First-principles data

formula & symmetry & case & method & remark & result & experiment \\
\hline
BeZn₂S₂Se & P3m1, no. 156 & - & GGA-PBE & - & lowest ω_opt(Γ) (< 0 if imaginary) 57.20 cm⁻¹ & - \\
Sc₆GaN₇ & Immm, no. 71 & +1% biaxial strain in the (001) plane & GGA-PBEsol & - & ΔE vs. the undeformed cell 3.088 meV atom⁻¹; mean in-plane normal stress in the tension-positive convention 4.675 GPa & - \\
CaSrSn2O6 & P4/mmm & at 1.5 GPa & rigid-ion Morse (force field) & - & V/N 13.1 Å³ per atom & - \\
Heusler MnNi2Ge & Fm-3m & -3% uniaxial strain along [001] & optB88-vdW & - & net magnetic moment μ 0.92 μ_B/atom & - \\
Pb3Sn2ZnSe6 & P4mm & - & GGA-PBEsol & - & V/N 26.4 Å³ per atom & - \\
Cs2InBiCl6 & P4/mmm & +3% shear strain between [110] and [001] & LDA & - & shear stress 0.063 GPa & - \\
Nb₂Si₃C₃Sn₂ & P3m1, no. 156 & - & WC & - & N(E) within ~0.2 eV of EF 0.672 states/eV per atom & - \\
Ba₂BiTaO₆ & R3̄, no. 148 & - & PBE0@PBE & - & theoretical Eg (direct) 4.486 eV & Ba2BiTaO6 (R-3): band gap 3.2 eV (film, 40 nm, optical absorption) \\
MoSe₂ & - & two-dimensional (2D) nanosheet & GFN1-xTB (tight binding) & - & mean in-plane stiffness (2D Young's modulus) 74.28 N/m & - \\
ordered TiS₀.₅Se₁.₅ & - & two-dimensional (2D) nanosheet & r2SCAN+rVV10 & - & vacuum work function 5.48 eV & - \\
InFeNAs & P3m1 & - & r²SCAN & doubtful & average vF 5.808 10⁵ m/s & - \\
LiTaO₃ & R3, no. 146 & R3 order with 61% unlike pairs & GGA-PBE & - & V/N 11.9 Å³ per atom & LiTaO3 (R3c): volume 10.56 Å³/atom (diffraction) \\
NbWO5 & Amm2 & - & LDA & - & ΔEf -2.84 eV per atom & - \\
cubic TaC & - & - & GGA-PBE & - & N(E) within ~0.2 eV of EF 0.314 states/eV per atom; average vF 9.614 10⁵ m/s & - \\
ordered AlP₀.₆As₀.₄ & R3m, no. 160 & - & PET-MAD-S 1.6 (machine-learned potential) & without LO-TO splitting & highest Γ-point phonon frequency 465 cm⁻¹ & - \\
ordered Ca₀.₅Sr₀.₅O₂ & I422, no. 97 & +3% uniaxial strain along [001] & optB86b-vdW & - & lowest ω_opt(Γ) (< 0 if imaginary) 160.6 cm⁻¹ & - \\
LiIrGa₂ & Fm3̄m, no. 225 & - & GGA-PBEsol & - & V/N 13.6 Å³ per atom & volume 13.53 Å³/atom (diffraction) \\
InTe & P63/mmc & -0.75% uniaxial strain along [11-20] & PBE+D3(BJ) & - & ΔE vs. the undeformed cell 0.279 meV atom⁻¹; σ_uniaxial (tensile > 0) -0.338 GPa & - \\
Sn₅Ga₃ & R3̄m, no. 166 & - & GGA-PBEsol & - & ΔEf 0.04 eV per atom & - \\
ordered GaTe₀.₃₇₅Se₀.₃₇₅S₀.₂₅ & Cm, no. 8 & - & PBE+D3(BJ) & - & ΔEf -0.49 eV per atom & - \\
ordered Zr₀.₂₅Ti₀.₇₅Si₀.₇₅Ge₀.₂₅ & Pm, no. 6 & - & PET-OMat-S (machine-learned potential) & - & lowest ω_opt(Γ) (< 0 if imaginary) 137.5 cm⁻¹ & - \\
Ag4CuNiSn2 & Pm & -2.4% biaxial strain in the (010) plane & GGA-PBEsol & - & V/N 16.1 Å³ per atom & - \\
CsLiAu2Cl6 & I-4m2 & - & GGA-PBEsol & - & ΔEf -0.91 eV per atom & - \\
AuBr & P42/ncm & -0.75% uniaxial strain along [100] & HSE06@PBE & - & theoretical energy gap 2.36 eV & - \\
In3Ag5O4 & Pm & - & GGA-PBEsol & - & mean distance between the Ag site and its first-shell neighbors 2.291 Å & - \\
In₂AuAlSb₄ & P4̄m2, no. 115 & - & vdW-DF-cx & - & theoretical energy gap 0.00 eV & - \\
hexagonal diamond Si & P63/mmc & +3% biaxial strain in the (0001) plane & EDIP (force field) & - & V/N 20.9 Å³ per atom & unstrained Si (Fd-3m): volume 20.02 Å³/atom (300 K, diffraction) \\
CaZrO₂F₂ & R3m, no. 160 & - & revPBE & - & theoretical Eg (direct) 3.973 eV & - \\
trigonal K₁.₅Na₀.₅CrO₄ & - & - & GGA-PBE & - & unit cell dimension a 5.950 Å; c-axis lattice parameter 7.625 Å; volumetric mass density 2.644 g/cc; nearest-neighbor distance averaged over all atoms 1.941 Å & a = 5.857, c = 7.521 Å (X-ray diffraction), density 2.767 g/cm³ (hexagonal) \\
MoReSe₄ & - & two-dimensional (2D) nanosheet, +0.5% biaxial strain in its plane & PET-OMAD-S (machine-learned potential) & - & ΔE vs. the undeformed cell 0.628 meV atom⁻¹; mean in-plane 2D stress (positive = tensile) 0.654 N/m & - \\
Pb₃ZnO₄ & Cm, no. 8 & on the lattice of Sn3ZnO4 & HSE06@PBE & - & theoretical Eg (direct) 1.673 eV & - \\
MgLa₃ & Pm3̄m, no. 221 & - & GGA-PBEsol & - & lowest ω_opt(Γ) (< 0 if imaginary) 35.62 cm⁻¹ & - \\